With HSE, we obtain for W substituting for Hf in HfCo2Ga in P63/mmc (12.5% W) a DOS within ~0.4 eV of E_F of 0.506 states/eV per atom.

With PET-OMat-S (machine-learned potential), we obtain for Sc8Hf2Zr in P-1, No. 2 (remark: without LO-TO splitting) an ω_max(Γ) of 205 cm⁻¹.

With vdW-DF-cx, we obtain for the V_Cu^{0} defect in AuAgCu2 in P4/mmm, No. 123 (32 atoms/cell) a DOS within ~0.4 eV of E_F of 0.272 states/eV per atom.

Calculations on La3Zn8GaIn3 in P1, No. 1 (large pair separation) with r²SCAN yield a d_min(Ga–Ga) of 4.439 angstrom.

Calculations on a (100)-cut slab of YCu2Si2 (about 8 Å thick, with gold in place of the outermost copper) with HISS yield a calculated E_gap of 0.00 eV.

Calculations on the Nb_Hf defect in a sheet of HfZrS2Te2 (sublattice concentration 1/6) with r²SCAN yield an energy of substitution of 1.94 eV.

Calculations on the (010) facet of Pd5CuGa6 in Cmmm, No. 65 (6.5 Å thin film) with PET-OMat-S (machine-learned potential) yield a surface energy σ of 0.71 J m-2.

Calculations on a two-dimensional crystal of SnZnTe2 in P6_3mc, No. 186 (N = 3 layers) with r²SCAN+D3(BJ) yield a cleavage energy of 0.38 J m-2.

Calculations on the Zn_Ga defect in YPt6Ga in P4/mmm, No. 123 (sublattice concentration 1/4) with r²SCAN yield a cell parameter a of 4.036 angstrom, a c lattice constant of 7.888 angstrom, a mean distance between the dopant and its 12 nearest neighbours of 2.772 angstrom and a relative change in volume per atom of -0.155 %.

Calculations on a neutral vanadium antisite on the tungsten site in V3W in P4/mmm, No. 123 (32 atoms/cell) with r²SCAN yield a DOS within ~0.4 eV of E_F of 1.337 states/eV per atom.

Calculations on the (100) surface of Co3Pt3Ni2 in Immm (3.6 Å film) with GGA-PBEsol yield a DOS within ~0.2 eV of E_F of 1.535 states/eV per atom, a spin polarization near the Fermi level of -68.17 % and a highest spin moment of any atom of 2.043 μ_B.

Calculations on the Te_Ti^{0} defect in Ti4SnTe8 in I-4m2, No. 119 (26 atoms/cell) with GGA-PBEsol yield a DOS within ~0.4 eV of E_F of 0.621 states/eV per atom, a spin polarization near the Fermi level of 12.82 %, a net spin magnetisation per cell of 1.965 μ_B and a highest spin moment of any atom of 0.616 μ_B.

Calculations on the (11-20) facet of RbK5P2 in P3m1, No. 156 (8.5 Å thin film) with HISS yield a calculated smallest direct gap of 0.351 eV.

With r²SCAN, we obtain for Zn substituting for Hg (next to 4 Te) in Cd2HgSeTe2 in P3m1 (25% Zn) a cell parameter a of 4.521 angstrom, a c lattice constant of 22.12 angstrom, a mean distance between the dopant and its 4 nearest neighbours of 2.706 angstrom and a relative change in volume per atom of -1.707 %.

Calculations on the V_Ta^{0} defect (next to 8 Ta) in Ti2Ta5Nb in I4/mmm, No. 139 (pure-element reservoirs, 32-atom supercell) with r²SCAN-L (remark: doubtful: it includes the strain energy of another functional's geometry) yield a defect formation enthalpy ΔH_f of 2.45 eV.

Calculations on the Bi_Si defect in beta-tungsten silicide (sublattice concentration 1/18) with r²SCAN yield a cell parameter a of 4.651 angstrom, a c lattice constant of 6.689 angstrom, a mean distance between the dopant and its 10 nearest neighbours of 2.766 angstrom and a relative change in volume per atom of 4.311 %.

Calculations on Ni3InSnSe2 in R-3m with r²SCAN yield a cell parameter a of 5.442 angstrom and a c lattice constant of 13.98 angstrom.

With MACE-MPA-0 (machine-learned potential), we obtain for Sc5Co4Sn in P4/mmm, No. 123 a c44 of 38.19 GPa, a Poisson's ratio (Hill) of 0.301, an isotropic aggregate V_P of 5.246 km/s, a transverse acoustic velocity v_T in polycrystalline form of 2.798 km/s and a Debye temperature from elastic constants of 363.6 K.

Calculations on Zr2Ga in P6_3/mmc, No. 194 with r²SCAN yield a ΔH_f of -0.50 eV/atom. In the lab, Zr2Ga (I4/mcm) shows a formation enthalpy of -160.2 kJ/mol (powder, high-temperature direct synthesis calorimetry).

Calculations on the V_Se^{0} defect (site 2 of 2) in Y4SiSe3 in I4/mmm, No. 139 (pure-element reservoirs, 32-atom supercell) with GGA-PBEsol yield a defect formation enthalpy ΔH_f of 4.22 eV.

Calculations on the Sn_S^{0} defect (next to 3 In and 1 Sn) in MnSnIn4S8 in R3m, No. 160 (28 atoms/cell) with GGA-PBEsol (remark: not the ground state) yield a DOS within ~0.4 eV of E_F of 0.285 states/eV per atom, a spin polarization near the Fermi level of -10.47 %, a net spin magnetisation per cell of 6.147 μ_B and a highest spin moment of any atom of 3.792 μ_B.

With PBEsol+DMFT, we obtain for the Co_Fe defect in FePd5Sb in P4/mmm, No. 123 (sublattice concentration 1/4) a largest paramagnetic-state d-shell local moment at long times of 3.005 μ_B and a largest instantaneous d-shell moment m_inst of 3.100 μ_B.

With HSE, we obtain for a neutral Y interstitial in YScN2 in C2/m (32-atom cell) a calculated largest energy gap near the Fermi level of 1.265 eV and a calculated gap between the highest occupied and lowest unoccupied levels of 0.000 eV.

With r²SCAN+rVV10, we obtain for the Fe_Rh defect in TiRhCo2 in P4/mmm, No. 123 (sublattice concentration 1/8) (remark: doubtful: the cells may be in different spin or electronic states, so their differences needn't come from the stated change) a DOS within ~0.4 eV of E_F of 0.661 states/eV per atom and a net spin magnetisation per cell of 23.33 μ_B.

With HSE, we obtain for ScAgSe2 in P-42_1m, No. 113 a cell parameter a of 6.593 angstrom, a c lattice constant of 4.042 angstrom, a calculated density of 5.875 g/cc, a mean distance to the closest neighbouring atom of 2.664 angstrom and a mean nearest-neighbour (NN) distance of silver for a coordination number of 4 of 2.648 angstrom. In the lab, ScAgSe2 (orthorhombic, AgErSe2 type, P212121) shows a density of 5.33 g/cm³ (X-ray density).

With r²SCAN, we obtain for niobium diarsenide (NbAs2) in C2/m, No. 12 a cell parameter a of 9.372 angstrom, a cell length b of 3.419 angstrom and a c lattice constant of 7.846 angstrom. When NbAs2 (C2/m) is measured, a = 9.356, b = 3.382, c = 7.797 Å (powder XRD, on the paper's own axes).

Calculations on the (010) facet of PbFe2HfO6 in Pmn2_1, No. 31 (11.1 Å thin film) with MS-B86bl (remark: not the ground state) yield a CBM depth below vacuum of 4.63 eV.

With HSEsol, we obtain for the (100) facet of rubidium trichlorostannate (RbSnCl3) in P2_1/m, No. 11 (5.5 Å thin film) a CBM depth below vacuum of 2.61 eV.

With r²SCAN, we obtain for Li5CrCl8 in Cmmm, No. 65 a highest spin moment of any atom of 2.955 μ_B.

With GAM, we obtain for the V_Ge^{0} defect (site 7 of 9) in Sn5Ge9Si2 in Cm, No. 8 (48 atoms/cell) a DOS within ~0.4 eV of E_F of 0.164 states/eV per atom.

Calculations on YCd7Se8 in Fmm2, No. 42 (close dopant pair) with r²SCAN (remark: doubtful) yield an energy of the pair relative to the two isolated defects of 0.898 eV.

With vdW-DF-cx, we obtain for the Sn_Ge defect (site 3 of 6) in Ge6SSeTe4 in P3m1, No. 156 (4.17% Sn substitution) a calculated largest energy gap near the Fermi level of 0.360 eV and a calculated gap between the highest occupied and lowest unoccupied levels of 0.360 eV.